r2SCAN+rVV10 run on CrSnO4 (#198) finished: mean electron mass = 5.22 m_e
r²SCAN run on ordered Cd0.2Zn0.8Se (#160) finished: calculated band gap = 1.40 eV; vs measured: Cd0.2Zn0.8Se (alloy, zincblende, F-43m): band gap 2.37 eV (film, 300 K, spectroscopic ellipsometry)
r²SCAN run on ZrNbSn2Sb2 (#99), on the lattice of ZrNbGe2Sb2 finished: density of states within about 0.2 eV of the Fermi level = 0.274 states/eV per atom
PBEsol+SOC run on CoPd7 (#225) finished: largest spin moment on one atom = 2.111 μB, largest orbital moment on one atom, in size = 0.149 μB
GGA-PBEsol run on L10 NiPd (#123) finished: longitudinal speed of sound in a polycrystal = 5.404 km/s, transverse speed of sound in a polycrystal = 2.736 km/s, elastic Debye temperature = 392.5 K
B3LYP run on TiSi3O8 (#47) finished: calculated smallest direct gap = 2.986 eV
OFR2 run on InGa2Zn (#123) finished: volume = 19.3 Å³/atom
r2SCAN+D3(BJ)-ATM run on YGaAl2N4 (#25), +3.6% uniaxial strain along [010] finished: calculated smallest direct gap = 2.785 eV
r²SCAN run on ScZr2MgN (#123), on the lattice of ScZr2ZnN finished: lowest optical phonon at the zone centre (negative if imaginary) = 193.2 cm⁻¹
GAM run on YV2Ga2 (#139) finished: volume = 17.6 Å³/atom
LDA run on BeMgSe2 (#115) finished: bulk modulus = 65 GPa
SevenNet-l3i5 (machine-learned potential) run on SrZrGe2O7 (#5) finished: bulk modulus = 111 GPa
PBEsol+DMFT run on TiRu2RhAl2 (#65) finished: largest lasting moment of a d shell in the paramagnet = 0.066 μB, largest instantaneous moment of a d shell = 1.524 μB, mass enhancement of the quasiparticles = 1.110
HSE06 run on TiMoGeC3 (#156), -1.6% biaxial strain in the (0001) plane finished: density of states within about 0.4 eV of the Fermi level = 0.107 states/eV per atom, energy relative to the unstrained cell = 8.449 meV/atom, mean in-plane stress, positive in tension = -6.801 GPa
MACE-MPA-0 (machine-learned potential) run on ordered ZnS0.25Se0.5Te0.25 (#25) finished: shear modulus (Hill average) = 23.36 GPa, Young's modulus (Hill average) = 61.17 GPa, Poisson's ratio (Hill average) = 0.309, longitudinal speed of sound in a polycrystal = 4.133 km/s, transverse speed of sound in a polycrystal = 2.172 km/s, elastic Debye temperature = 249.8 K
GGA-PBEsol run on CaTaN2 (#166) finished: elastic constant C13 = 113.6 GPa, elastic constant C33 = 401.5 GPa, elastic constant C44 = 155.8 GPa, Drude plasma energy (mean over directions) = 5.444 eV, Drude plasma energy (in the basal plane) = 5.994 eV, Drude plasma energy (along c) = 4.132 eV
HSE12 run on ScRhNi2 (#123) (remark: doubtful: it relaxed to a cell whose proportions differ from the given one's by over 8%) finished: volume = 13.9 Å³/atom
SevenNet-0 (machine-learned potential) run on KAgZn3S2O2 (#8) finished: volume = 17.5 Å³/atom
DD-r2SCANH run on CaGeTeSe (#10) finished: calculated band gap = 1.97 eV
PET-MAD-S 1.6 (machine-learned potential) run on Hf4RhAu (#123) finished: bulk modulus = 129 GPa
HSE06 run on Ga2Al2In3P7 (#44) finished: calculated band gap = 2.27 eV
GGA-PBEsol run on CsRbCu2BrCl3 (Cm) finished: mean electron mass = 0.35 m_e
HSE06 run on delta-AuSn, +2.4% biaxial strain in the (0001) plane, other dimensions held finished: calculated band gap = 0.00 eV; vs measured: unstrained AuSn (B8_1, P63/mmc): band gap 0 eV (a metal, no gap)
GGA-PBEsol run on Zn8Sn3GeO16 (Cm) finished: energy of formation = -1.47 eV/atom